formula	space group	case	theory	remark	result	experiment
CuNi2Ta	No. 119	-	SevenNet-l3i5 (machine-learned potential)	without LO-TO splitting	highest phonon wavenumber at q = 0 (without LO–TO splitting) 238 1/cm	-
HfInZr	No. 194	-	HSE06	-	heat of formation -0.2 eV per atom	-
GaHf4N2Sn	No. 187	-	r2SCAN	-	heat of formation -1.1 eV per atom	-
Al4As2BSb3	No. 160	-	SevenNet-0 (machine-learned potential)	without LO-TO splitting	highest phonon wavenumber at q = 0 (without LO–TO splitting) 508 1/cm	-
Co6MnSi4V	No. 12	-	r2SCAN	without LO-TO splitting	highest phonon wavenumber at q = 0 (without LO–TO splitting) 376 1/cm	-
Ba4Cl5P	No. 71	-	r2SCAN	-	static εr 9	-
F4MgNaTl	No. 107	-	rSCAN	-	calculated direct gap Eg,dir 4.032 eV	-
Al3AsGaN3	No. 8	-	PBEsol	-	density of states within about 0.4 eV of the Fermi energy 0.051 states/eV per atom; mixing energy relative to Ga4N3As and Al4N3As in the Cm structure -33.88 meV atom⁻¹	-
AlB2N2P	No. 119	-	DD-r²SCANH	-	calculated bandgap energy 2.3 eV	-
HfO3Sn	No. 160	-4.5% biaxial strain in the (0001) plane, other dimensions held	r2SCAN	-	lowest zone-center optical phonon frequency (negative if imaginary) 141.3 1/cm; average electronic part of the relative permittivity 5.495; polarization-averaged long-wavelength refractive index 2.344; refractive index difference ne − no -0.076	-
ordered Rb0.25K0.75CuO	No. 44	-	PBEsol	doubtful	hole effective mass (harmonic mean over directions) 0.740 mₑ	-
Cl4F2GeK2	No. 139	-	PBEsol	-	lowest zone-center optical phonon frequency (negative if imaginary) -46.98 1/cm; average electronic part of the relative permittivity 2.618; polarization-averaged long-wavelength refractive index 1.618; refractive index difference ne − no -0.118	-
Au2CuZn2Zr	No. 12	-	r2SCAN	-	calculated bandgap energy 0.0 eV	-
CoGeMn2	No. 216	-	HISS	doubtful: the run may have ended in a false, metastable or unconverged electronic or spin state	net spin moment 2.3 μB per atom	saturation moment per atom 0.7475 μB (polycrystal, 5 K, SQUID)
CdIrNiZr	No. 216	-	rSCAN	-	density of states within about 0.2 eV of the Fermi energy 0.614 states/eV per atom; ⟨vF⟩ 4.573 10⁵ m/s	-
Li2RaSe4Sn	No. 121	-	PET-MAD-S 1.6 (machine-learned potential)	-	K0 37 GPa	-
AgBr4Fr2I2Lu	No. 139	-	r2SCAN	-	electron effective mass 0.27 mₑ	-
HfHgTi	No. 129	on the lattice of HfTiAg	MS-PBEl	-	density of states within about 0.2 eV of the Fermi energy 0.964 states/eV per atom	-
ordered In0.25Ga0.25Al0.5P0.5Sb0.5	No. 3	-	HSE06	-	lowest zone-center optical phonon frequency (negative if imaginary) 62.13 1/cm	-
AuPt4	No. 87	-	HISS	doubtful: it relaxed to a cell whose proportions differ from the given one's by over 8%	calculated bandgap energy 0.0 eV	-
AlCd2LiSe4	No. 82	-	r2SCAN	-	lowest zone-center optical phonon frequency (negative if imaginary) 52.38 1/cm; average electronic part of the relative permittivity 5.421; polarization-averaged long-wavelength refractive index 2.328; refractive index difference ne − no -0.035	-
infinite-layer LaNiO2	-	-1% biaxial strain in the (100) plane	PBEsol+DMFT	doubtful: the differences between the cells may be largely numerical noise or rounding	quasi-particle mass in units of the bare band mass 10.15	-
Ba3MoO6	No. 12	-	r²SCAN+D3(BJ)	-	V/N 17 Å^3/atom	-
Fe6GeZn	No. 123	-	PBEsol	-	density of states within about 0.2 eV of the Fermi energy 0.561 states/eV per atom; spin polarization P close to the Fermi level -0.96 %; isotropic shear modulus μ (Hill approximation) 71.40 GPa; aggregate Young's modulus Y (VRH) 190.4 GPa; elastic constant C11 229.5 GPa; elastic constant C12 172.1 GPa	-